First-principles data

Experimentally, PbTe (Fm-3m) has a shear modulus of 21.1 GPa (300 K, ultrasonic pulse-echo), a Young's modulus of 54.1 GPa (300 K, ultrasonic pulse-echo), a Poisson's ratio of 0.26, a longitudinal speed of sound of 2910 m/s (rock-salt, ultrasonic) and a transverse speed of sound of 1.61 km/s (300 K, ultrasonic pulse-echo). Calculations on PbTe in Fm-3m with DFT-LDA yield a shear modulus (Hill average) of 29.46 GPa, a Young's modulus (Hill average) of 73.57 GPa, a Poisson's ratio (Hill average) of 0.249, a longitudinal speed of sound in a polycrystal of 3.207 km/s and a transverse speed of sound in a polycrystal of 1.854 km/s.
Calculations on ordered Sn<sub>0.5</sub>Ge<sub>0.5</sub> in P6<sub>3</sub>mc with SevenNet-l3i5 (machine-learned potential) yield a shear modulus (Hill average) of 16.59 GPa, a Young's modulus (Hill average) of 45.26 GPa, an energy relative to the Pmma structure of -19.80 meV/atom, a Poisson's ratio (Hill average) of 0.364, a Vickers hardness (empirical estimate) of 2.505 GPa and a longitudinal speed of sound in a polycrystal of 3.777 km/s.
Calculations on hexagonal WO3 in P6/mmm with GGA-PBE yield a shear modulus (Hill average) of 112.5 GPa, a Young's modulus (Hill average) of 278.5 GPa and an energy relative to the Pm-3m structure of 2.24 meV/atom.
Calculations on ordered Cd<sub>0.5</sub>Zn<sub>0.5</sub>S in P3m1 with DFT-LDA yield a shear modulus (Hill average) of 24.75 GPa, a Young's modulus (Hill average) of 66.60 GPa, an elastic constant C11 of 101.4 GPa, an elastic constant C12 of 55.00 GPa and an elastic constant C13 of 50.19 GPa.
In experiments on HgS (F-43m), the C11 is 81.3 GPa (β, 300 K), the C12 is 62.2 GPa (cubic) and the C44 is 26.4 GPa (cubic). With GGA-PBEsol, we obtain for beta-HgS in F-43m a shear modulus (Hill average) of 15.59 GPa, a Young's modulus (Hill average) of 43.05 GPa, an elastic constant C11 of 70.72 GPa, an elastic constant C12 of 54.89 GPa, an elastic constant C44 of 24.47 GPa and a Poisson's ratio (Hill average) of 0.381.
As measured, ReO3 (Pm-3m) has a shear modulus of 125.76 GPa (cubic, 293 K, Hill average from single-crystal elastic constants, resonance), a C11 of 570 GPa (ReO3 type, single crystal, 303 K, free vibration resonance), a C12 of 7 GPa (ReO3 type, single crystal, 303 K, free vibration resonance), a C44 of 68 GPa (ReO3 type, single crystal, 303 K, free vibration resonance) and a Poisson's ratio of 0.235 (cubic, 293 K, Hill average from single-crystal elastic constants, resonance). With PET-OMAD-S (machine-learned potential), we obtain for cubic ReO<sub>3</sub> a shear modulus (Hill average) of 132.9 GPa, a Young's modulus (Hill average) of 338.0 GPa, an elastic constant C11 of 642.0 GPa, an elastic constant C12 of 48.90 GPa, an elastic constant C44 of 72.36 GPa and a Poisson's ratio (Hill average) of 0.272.
Calculations on Zn2TiGeO6 in R3 with rigid-ion Morse (force field) yield a shear modulus (Hill average) of 79.89 GPa, a Young's modulus (Hill average) of 208.5 GPa, an elastic constant C11 of 356.8 GPa, an elastic constant C12 of 139.9 GPa, an elastic constant C13 of 82.92 GPa and an elastic constant C33 of 294.7 GPa.
Calculations on Li<sub>6</sub>CoAs<sub>2</sub> in P-62m with PET-OMat-S (machine-learned potential) yield a shear modulus (Hill average) of 16.73 GPa, a Young's modulus (Hill average) of 44.01 GPa, an elastic constant C11 of 84.67 GPa, an elastic constant C12 of 28.38 GPa, an elastic constant C13 of 7.18 GPa and an elastic constant C33 of 102.8 GPa.
Measurements on Rh (Fm-3m) find a shear modulus of 149 GPa, a Young's modulus of 370 GPa, a C11 of 412.6 GPa (single crystal, 300 K), a C12 of 194 GPa (fcc, 300 K), a C44 of 184 GPa (fcc, 300 K) and a Poisson's ratio of 0.26 (polycrystal, 295 K). With GFN1-xTB (tight binding), we obtain for Rh in Fm-3m a shear modulus (Hill average) of 85.86 GPa, a Young's modulus (Hill average) of 224.4 GPa, an elastic constant C11 of 298.1 GPa, an elastic constant C12 of 141.3 GPa, an elastic constant C44 of 91.19 GPa and a Poisson's ratio (Hill average) of 0.307.
In experiments on BaZrO3 (Pm-3m), the shear modulus is 103 GPa (cubic perovskite) and the Young's modulus is 243 GPa. With DFT-LDA, we obtain for cubic BaZrO<sub>3</sub> a shear modulus (Hill average) of 104.1 GPa, a Young's modulus (Hill average) of 260.5 GPa, an elastic constant C11 of 348.6 GPa, an elastic constant C12 of 87.73 GPa and an elastic constant C44 of 89.46 GPa.
With SevenNet-l3i5 (machine-learned potential), we obtain for VMo2Si6 in Fmmm a shear modulus (Hill average) of 84.79 GPa and a Young's modulus (Hill average) of 223.0 GPa.
With SevenNet-0 (machine-learned potential), we obtain for HfNbTi2O8 in Cmm2 a shear modulus (Hill average) of 80.42 GPa, a Young's modulus (Hill average) of 212.6 GPa, a Poisson's ratio (Hill average) of 0.322, a longitudinal speed of sound in a polycrystal of 7.214 km/s, a transverse speed of sound in a polycrystal of 3.696 km/s and an elastic Debye temperature of 543.9 K.
With CHGNet 0.3.0 (machine-learned potential), we obtain for antiperovskite Sr<sub>3</sub>PbO a shear modulus (Hill average) of 16.32 GPa, a Young's modulus (Hill average) of 44.25 GPa, an elastic constant C11 of 76.95 GPa, an elastic constant C12 of 38.10 GPa, an elastic constant C44 of 14.53 GPa and a Poisson's ratio (Hill average) of 0.355.
Calculations on MnFe<sub>2</sub>Pt<sub>3</sub> in P4/mmm with PET-OMat-S (machine-learned potential) yield a shear modulus (Hill average) of 74.36 GPa, a Young's modulus (Hill average) of 197.0 GPa, an elastic constant C11 of 308.4 GPa, an elastic constant C12 of 92.31 GPa, an elastic constant C13 of 157.4 GPa and an elastic constant C33 of 257.4 GPa.
With PET-MAD-S 1.6 (machine-learned potential), we obtain for Ta3NbC4 in Cmmm a shear modulus (Hill average) of 136.1 GPa, a Young's modulus (Hill average) of 345.2 GPa, a Poisson's ratio (Hill average) of 0.268, a longitudinal speed of sound in a polycrystal of 5.806 km/s, a transverse speed of sound in a polycrystal of 3.268 km/s and an elastic Debye temperature of 484.7 K.
Calculations on TiPdSn in F-43m (in the HfPdSn lattice) with optB88-vdW yield a shear modulus (Hill average) of 36.96 GPa, a Young's modulus (Hill average) of 96.23 GPa, an elastic constant C11 of 118.2 GPa, an elastic constant C12 of 62.37 GPa and an elastic constant C44 of 44.58 GPa.
With GGA-PBEsol, we obtain for InCuGa<sub>2</sub>O<sub>4</sub> in P-6m2 a shear modulus (Hill average) of 67.66 GPa, a Young's modulus (Hill average) of 177.1 GPa, an elastic constant C11 of 251.6 GPa, an elastic constant C12 of 88.10 GPa, an elastic constant C13 of 77.57 GPa and an elastic constant C33 of 427.0 GPa.
With PET-OMat-S (machine-learned potential), we obtain for Al<sub>3</sub>AsSb<sub>2</sub> in Cm a shear modulus (Hill average) of 30.91 GPa, a Young's modulus (Hill average) of 77.78 GPa, a highest zone-centre vibration of the computed cell of 335.6 cm⁻¹, an energy relative to the Imm2 order of 7.207 meV/atom, a Poisson's ratio (Hill average) of 0.258 and a Vickers hardness (empirical estimate) of 4.667 GPa.
Measurements on SnSe (α, Pnma) find a shear modulus of 16 GPa, a Young's modulus of 39 GPa and a Poisson's ratio of 0.22. With AM05, we obtain for rock-salt SnSe in Fm-3m a shear modulus (Hill average) of 32.16 GPa, a Young's modulus (Hill average) of 80.41 GPa, an elastic constant C11 of 141.7 GPa, an elastic constant C12 of 9.60 GPa, an elastic constant C44 of 18.97 GPa and a Poisson's ratio (Hill average) of 0.250.
With SevenNet-0+D3(BJ) (machine-learned potential), we obtain for BaInAs in P3m1 a shear modulus (Hill average) of 8.21 GPa, a Young's modulus (Hill average) of 22.84 GPa, an elastic constant C11 of 45.25 GPa, an elastic constant C12 of 28.80 GPa, an elastic constant C13 of 30.48 GPa and an elastic constant C33 of 43.86 GPa.
With MACE-MPA-0+D3(BJ) (machine-learned potential), we obtain for TiSn<sub>4</sub>S<sub>10</sub> in P-3m1 a shear modulus (Hill average) of 26.29 GPa, a Young's modulus (Hill average) of 65.91 GPa, an elastic constant C11 of 141.0 GPa, an elastic constant C12 of 45.61 GPa, an elastic constant C13 of 14.89 GPa and an elastic constant C33 of 44.15 GPa.
With MACE-MPA-0 (machine-learned potential), we obtain for Sc<sub>2</sub>Ga<sub>2</sub>AlN<sub>5</sub> in R-3m a shear modulus (Hill average) of 113.2 GPa, a Young's modulus (Hill average) of 288.9 GPa, an elastic constant C11 of 410.7 GPa, an elastic constant C12 of 141.2 GPa, an elastic constant C13 of 93.00 GPa and an elastic constant C33 of 457.5 GPa.
Calculations on MoGeO<sub>4</sub> in I-4m2 with PET-OMAD-S (machine-learned potential) yield a shear modulus (Hill average) of 44.05 GPa, a Young's modulus (Hill average) of 120.9 GPa, an elastic constant C11 of 233.5 GPa, an elastic constant C12 of 116.8 GPa, an elastic constant C13 of 121.3 GPa and an elastic constant C33 of 233.0 GPa.
With SevenNet-0 (machine-learned potential), we obtain for GaAl<sub>2</sub>As<sub>3</sub> in P3m1 a shear modulus (Hill average) of 31.60 GPa, a Young's modulus (Hill average) of 81.57 GPa, a Poisson's ratio (Hill average) of 0.290, a Vickers hardness (empirical estimate) of 4.772 GPa, a longitudinal speed of sound in a polycrystal of 5.117 km/s and a transverse speed of sound in a polycrystal of 2.780 km/s.